Experiment gives PbO2 (III) a bulk modulus of 223 GPa. r2SCAN meta-GGA predicts that PbO₂ (#87) has a band-gap shift per unit pressure of 40.2 meV/GPa, a calculated slope of Eg versus the natural logarithm of volume of -2.75 eV, a calculated change in the smallest direct energy gap per unit volumetric strain of -3.46 eV and a bulk modulus B of 68.4 GPa.

r2SCAN meta-GGA predicts that Ac₂AsH₂I (#164) has a band-gap shift per unit pressure of 27.3 meV/GPa, a calculated slope of Eg versus the natural logarithm of volume of -1.33 eV, a calculated change in the smallest direct energy gap per unit volumetric strain of 1.74 eV and a bulk modulus B of 48.6 GPa.

r2SCAN meta-GGA predicts that CaCu₃O₄ (#223) has a band-gap shift per unit pressure of -2.9 meV/GPa, a calculated slope of Eg versus the natural logarithm of volume of 0.48 eV, a calculated change in the smallest direct energy gap per unit volumetric strain of 0.08 eV, a volume dependence of the magnetic moment, ∂ln m/∂ln V of 0.25 and a bulk modulus B of 168 GPa.

r2SCAN meta-GGA gives K₃Nb₃O₆(BO₃)₂ (#189) a band-gap shift per unit pressure of 20.5 meV/GPa, a calculated slope of Eg versus the natural logarithm of volume of -3.21 eV and a bulk modulus B of 157 GPa.

r2SCAN+rVV10 predicts that BaSrTeSe (R3m) has a band-gap shift per unit pressure of -59.6 meV/GPa, a calculated slope of Eg versus the natural logarithm of volume of 2.29 eV, a calculated change in the smallest direct energy gap per unit volumetric strain of 1.93 eV and a bulk modulus B of 38.4 GPa.

r2SCAN+rVV10 predicts that Rb₂AgRhCl₆ (#225) has a band-gap shift per unit pressure of 11.5 meV/GPa, a calculated slope of Eg versus the natural logarithm of volume of -0.47 eV, a calculated change in the smallest direct energy gap per unit volumetric strain of -0.47 eV and a bulk modulus B of 40.8 GPa.

r2SCAN+rVV10 predicts that Ba3Bi4 (Fdd2) has a band-gap shift per unit pressure of -57.8 meV/GPa, a calculated slope of Eg versus the natural logarithm of volume of 1.59 eV and a bulk modulus B of 27.5 GPa.

r2SCAN meta-GGA predicts that CaZnZr₂N₄ (#63) has a band-gap shift per unit pressure of -16.2 meV/GPa, a calculated slope of Eg versus the natural logarithm of volume of 2.66 eV, a calculated change in the smallest direct energy gap per unit volumetric strain of 2.47 eV and a bulk modulus B of 164 GPa.

r2SCAN meta-GGA gives Y₆MgSn₂S₁₄ (#143) a band-gap shift per unit pressure of 17.5 meV/GPa, a calculated slope of Eg versus the natural logarithm of volume of -1.12 eV, a calculated change in the smallest direct energy gap per unit volumetric strain of -1.13 eV and a bulk modulus B of 63.8 GPa.

r2SCAN meta-GGA gives Cs₂K₂B₁₀O₁₇ (#15) a band-gap shift per unit pressure of 183 meV/GPa, a calculated slope of Eg versus the natural logarithm of volume of -4.97 eV, a calculated change in the smallest direct energy gap per unit volumetric strain of -5.07 eV and a bulk modulus B of 27.1 GPa.

r2SCAN meta-GGA predicts that Na₃AlH₆ (#14) has a band-gap shift per unit pressure of 136 meV/GPa, a calculated slope of Eg versus the natural logarithm of volume of -4.51 eV, a calculated change in the smallest direct energy gap per unit volumetric strain of -4.51 eV and a bulk modulus B of 33.2 GPa.

r2SCAN meta-GGA gives MgBe₂As₂ (#164) a band-gap shift per unit pressure of -13.3 meV/GPa, a calculated slope of Eg versus the natural logarithm of volume of 1.08 eV, a calculated change in the smallest direct energy gap per unit volumetric strain of -3.16 eV and a bulk modulus B of 81.8 GPa.

r2SCAN meta-GGA gives BaMgZnO3 (Cmcm) a band-gap shift per unit pressure of 49.0 meV/GPa, a calculated slope of Eg versus the natural logarithm of volume of -5.72 eV, a calculated change in the smallest direct energy gap per unit volumetric strain of -5.80 eV and a bulk modulus B of 117 GPa.

When AlN (wurtzite, P63mc) is measured, the pressure slope of the gap is 49 meV/GPa and the bulk modulus is 208 GPa. r2SCAN meta-GGA predicts that 4H-AlN (#186) has a band-gap shift per unit pressure of 7.2 meV/GPa, a calculated slope of Eg versus the natural logarithm of volume of -1.53 eV, a calculated change in the smallest direct energy gap per unit volumetric strain of -9.15 eV and a bulk modulus B of 211 GPa.

In the lab, VO2 (monoclinic M1, P21/c) shows a bulk modulus of 194 GPa (single crystal, 300 K, single-crystal XRD equation of state). r2SCAN+U gives paramontroseite VO2 (Pnma) a band-gap shift per unit pressure of -2.2 meV/GPa, a calculated slope of Eg versus the natural logarithm of volume of 0.27 eV, a calculated change in the smallest direct energy gap per unit volumetric strain of 0.60 eV, a volume dependence of the magnetic moment, ∂ln m/∂ln V of 0.33 and a bulk modulus B of 122 GPa.

r2SCAN+rVV10 predicts that C₄H₁₂Cl₂FeO₄ (#14) has a band-gap shift per unit pressure of 28.1 meV/GPa, a calculated slope of Eg versus the natural logarithm of volume of -0.42 eV, a calculated change in the smallest direct energy gap per unit volumetric strain of -0.39 eV, a volume dependence of the magnetic moment, ∂ln m/∂ln V of -0.01 and a bulk modulus B of 14.9 GPa.

r2SCAN+rVV10 gives Ba2AgBi (Fm-3m) a band-gap shift per unit pressure of -25.7 meV/GPa, a calculated slope of Eg versus the natural logarithm of volume of 0.80 eV, a calculated change in the smallest direct energy gap per unit volumetric strain of 0.86 eV and a bulk modulus B of 31.2 GPa.

r2SCAN+U gives Sr₃MgCoO₆ (#15) a band-gap shift per unit pressure of -15.8 meV/GPa, a calculated slope of Eg versus the natural logarithm of volume of 1.95 eV, a volume dependence of the magnetic moment, ∂ln m/∂ln V of 1.20 and a bulk modulus B of 124 GPa.

r2SCAN meta-GGA predicts that GaTaO₄ (#109) has a band-gap shift per unit pressure of 6.2 meV/GPa, a calculated slope of Eg versus the natural logarithm of volume of -1.45 eV, a calculated change in the smallest direct energy gap per unit volumetric strain of -1.45 eV and a bulk modulus B of 232 GPa.

r2SCAN meta-GGA gives BaNb₂O₄ (#57) a band-gap shift per unit pressure of 32.8 meV/GPa, a calculated slope of Eg versus the natural logarithm of volume of -5.01 eV and a bulk modulus B of 153 GPa.

r2SCAN meta-GGA gives ordered BeTe₀.₅Se₀.₅ (#115) a band-gap shift per unit pressure of -29.5 meV/GPa, a calculated slope of Eg versus the natural logarithm of volume of 2.00 eV, a calculated change in the smallest direct energy gap per unit volumetric strain of 2.00 eV and a bulk modulus B of 67.7 GPa.

r2SCAN+rVV10 predicts that PdSe₂ (#14) has a band-gap shift per unit pressure of -115 meV/GPa, a calculated slope of Eg versus the natural logarithm of volume of 3.59 eV, a calculated change in the smallest direct energy gap per unit volumetric strain of 3.74 eV and a bulk modulus B of 31.3 GPa.

r2SCAN+U gives Ce₂Si₂O₇ (#14) a band-gap shift per unit pressure of 40.3 meV/GPa, a calculated slope of Eg versus the natural logarithm of volume of -3.36 eV, a calculated change in the smallest direct energy gap per unit volumetric strain of -3.38 eV, a volume dependence of the magnetic moment, ∂ln m/∂ln V of 0.05 and a bulk modulus B of 83.4 GPa.

r2SCAN+rVV10 predicts that C₈H₁₃ClN₄O₃ (#5) has a band-gap shift per unit pressure of -10.6 meV/GPa, a calculated slope of Eg versus the natural logarithm of volume of 0.19 eV, a calculated change in the smallest direct energy gap per unit volumetric strain of 0.19 eV and a bulk modulus B of 17.9 GPa.

r2SCAN+rVV10 gives Ga₄Te₃ (#58) a band-gap shift per unit pressure of -43.9 meV/GPa, a calculated slope of Eg versus the natural logarithm of volume of 1.42 eV, a calculated change in the smallest direct energy gap per unit volumetric strain of 1.44 eV and a bulk modulus B of 32.4 GPa.

r2SCAN meta-GGA gives LaIr₂O₆ (#162) a band-gap shift per unit pressure of -2.3 meV/GPa, a calculated slope of Eg versus the natural logarithm of volume of 0.33 eV, a calculated change in the smallest direct energy gap per unit volumetric strain of 0.63 eV, a volume dependence of the magnetic moment, ∂ln m/∂ln V of 0.24 and a bulk modulus B of 145 GPa.

r2SCAN meta-GGA predicts that TiFeCoAl (#216) has a band-gap shift per unit pressure of 3.1 meV/GPa, a calculated slope of Eg versus the natural logarithm of volume of -0.64 eV, a calculated change in the smallest direct energy gap per unit volumetric strain of -0.67 eV and a bulk modulus B of 207 GPa.

r2SCAN+rVV10 predicts that C₁₂H₁₄Cl₂N₂OS (#2) has a band-gap shift per unit pressure of -33.2 meV/GPa, a calculated slope of Eg versus the natural logarithm of volume of 0.36 eV, a calculated change in the smallest direct energy gap per unit volumetric strain of 0.36 eV and a bulk modulus B of 10.7 GPa.

Measurements on MnTiO3 (R3c) find a bulk modulus of 158 GPa (LiNbO3 structure (MnTiO3-II), single crystal, isothermal, K' assumed 4, diamond anvil cell XRD). r2SCAN+U gives MnTiO3 (R3c) a band-gap shift per unit pressure of -17.8 meV/GPa, a calculated slope of Eg versus the natural logarithm of volume of 3.00 eV, a calculated change in the smallest direct energy gap per unit volumetric strain of 2.90 eV, a volume dependence of the magnetic moment, ∂ln m/∂ln V of 0.07 and a bulk modulus B of 169 GPa.

r2SCAN meta-GGA predicts that RbBe₂P₃O₁₀ (#15) has a band-gap shift per unit pressure of 58.3 meV/GPa, a calculated slope of Eg versus the natural logarithm of volume of -2.42 eV, a calculated change in the smallest direct energy gap per unit volumetric strain of -2.16 eV and a bulk modulus B of 41.6 GPa.

r2SCAN+rVV10 gives Cr(N₂H₅)₂(SO₄)₂ (#2) a band-gap shift per unit pressure of 6.3 meV/GPa, a calculated slope of Eg versus the natural logarithm of volume of -0.28 eV, a calculated change in the smallest direct energy gap per unit volumetric strain of -0.38 eV, a volume dependence of the magnetic moment, ∂ln m/∂ln V of 0.02 and a bulk modulus B of 43.8 GPa.

r2SCAN+rVV10 gives MgGa2SnAs4 (I-42m) a band-gap shift per unit pressure of 87.1 meV/GPa, a calculated slope of Eg versus the natural logarithm of volume of -5.56 eV, a calculated change in the smallest direct energy gap per unit volumetric strain of -5.56 eV and a bulk modulus B of 63.8 GPa.